Computed values

[rVV10] MgAgAs-type SnNiHf: V/N = 19.4 Å^3/atom; vs experiment: volume = 18.77 Å³/atom (diffraction)
[r2SCAN+D3] HfRh (Pm-3m): V/N = 17.0 Å^3/atom; vs experiment: volume = 16.80 Å³/atom (diffraction)
[OFR2] orthorhombic CuSe₃Br (Pmna, orthorhombic): calculated smallest valence-to-conduction band separation at the same k-point = 1.12 eV
[r2SCAN+rVV10] orthorhombic Ga₂Ru (Fddd, orthorhombic): cohesive energy (Ec) = 4.71 eV/atom
[B3LYP] filled skutterudite Fe₄CeP₁₂, single point on the r2SCAN geometry: calculated smallest valence-to-conduction band separation at the same k-point = 1.84 eV; vs experiment: band gap = 0.1 eV (filled skutterudite, NMR)
[B3LYP] tetragonal AuCsI₃ perovskite: enthalpy of formation = -0.85 eV/atom
[r2SCANh] monoclinic Ga₂MgS₄ (C2/c, monoclinic) (remark: of the electrons alone, at long wavelengths): index of refraction = 2.23, n_max − n_min = 0.0754
[revTPSS] cubic BP: C33 = 341 GPa, C44 = 188 GPa, C66 = 188 GPa; vs experiment: C44 = 160 GPa (293 K)
[HSE06+D3] orthorhombic ZnGdCsTe₃ (Cmcm, orthorhombic): V/N = 34.1 Å^3/atom; vs experiment: volume = 35.98 Å³/atom (153 K, diffraction)
[B3LYP] triclinic MnCu₆La₄S₁₀ (P1̄, triclinic): calculated smallest valence-to-conduction band separation at the same k-point = 2.95 eV
[revPBE] double perovskite EuBa₂SbO₆: magnetic moment per atom = 0.60 μB per atom
[optB86b-vdW, Reuss's bound, as under hydrostatic pressure] rhombohedral FeBiO₃: B0 = 109 GPa; vs experiment: bulk modulus = 100 GPa (powder, synchrotron XRD in a diamond anvil cell at room temperature)
[PBE0] rhombohedral BiAgP₂Se₆ (R3̄, rhombohedral), r2SCAN+rVV10 optimized structure: calculated band-gap energy = 2.66 eV; vs experiment: band gap = 1.44 eV (single crystal, optical transmission)
[r2SCAN meta-GGA] tetragonal YLiF₄ (remark: without LO-TO splitting): top zone-centre optical mode = 473 cm-1; vs experiment: highest zone-centre phonon = 447 cm⁻¹ (Raman)
[r2SCAN meta-GGA] rock salt PbSe: cohesive energy (Ec) = 3.35 eV/atom; vs experiment: cohesive energy = 523 kJ/mol, or 2.71 eV per atom (heats of formation)
[DFT (PBEsol)] skutterudite CoP₃: calculated band-gap energy = 0.00 eV; vs experiment: band gap = 0.43 eV (skutterudite, 298 K)
[r2SCAN meta-GGA] antifluorite K₂O (Fm3̄m, cubic): V/N = 21.6 Å^3/atom; vs experiment: volume = 22.22 Å³/atom (diffraction)
[BEEF-vdW] monoclinic CaB₃O₃(OH)₅·4H₂O (P2₁/c, monoclinic): V/N = 9.2 Å^3/atom
[B3LYP] otavite (CdCO₃): calculated band-gap energy = 4.76 eV
[r2SCAN+rVV10] NaCl-type TbN (remark: 4f levels left out): calculated smallest valence-to-conduction band separation at the same k-point = 0.58 eV
[PBE0] Ba3Ta2Se9 (P21/c), on the r2SCAN+rVV10 structure: calculated smallest valence-to-conduction band separation at the same k-point = 2.58 eV; vs experiment: band gap = 1.6 eV (monoclinic Ba3TM2Se9 type, powder, 298 K, UV-vis diffuse reflectance)
[DFT-LDA] rock salt AgCl (Fm3̄m, cubic): enthalpy of formation = -0.51 eV/atom; vs experiment: formation enthalpy = -30.3 kcal/mol, or -0.657 eV/atom (291 K)
[RPBE] eulytite-type Bi₄Ge₃O₁₂: B0 = 33 GPa
[vdW-DF-cx] cubic V₄GaS₈: V/N = 16.7 Å^3/atom; vs experiment: volume = 17.34 Å³/atom (diffraction)
[PBE+D3] inverse Heusler CoFe₂Si (F4̄3m, cubic): unit cell dimension a = 5.550 Å; vs experiment: a = 5.64 Å (polycrystal, 295 K, powder X-ray diffraction)
[r2SCAN-L] B2 AuCs: calculated smallest valence-to-conduction band separation at the same k-point = 1.85 eV
[DFT (PBEsol)] trigonal Cu₂BaGeS₄ (P3₁21, trigonal): V/N = 21.0 Å^3/atom; vs experiment: Cu2BaGeS4 (P31): volume = 21.65 Å³/atom (diffraction)
[r2SCAN0] Ti₂LiO₄ spinel: magnetic moment per atom = 0.07 μB per atom
[SCAN] trippkeite (CuAs₂O₄): B0 = 39 GPa
[optB86b-vdW] orthorhombic PdS₂: unit cell dimension a = 5.499 Å, b lattice parameter = 5.581 Å, unit cell dimension c = 7.467 Å; vs experiment: a = 5.46, b = 5.541, c = 7.531 Å (powder, on the paper's own axes)
[vdW-DF3-opt2] cubic CoO (Fm3̄m, cubic): enthalpy of formation = -0.77 eV/atom; vs experiment: formation enthalpy = -239.3 kJ/mol, or -1.24 eV/atom (cubic, 298 K)
[rVV10] rhombohedral Cr₂O₃ (R3̄c, rhombohedral): B0 = 211 GPa; vs experiment: bulk modulus = 234 GPa (eskolaite, single crystal, 298 K, adiabatic)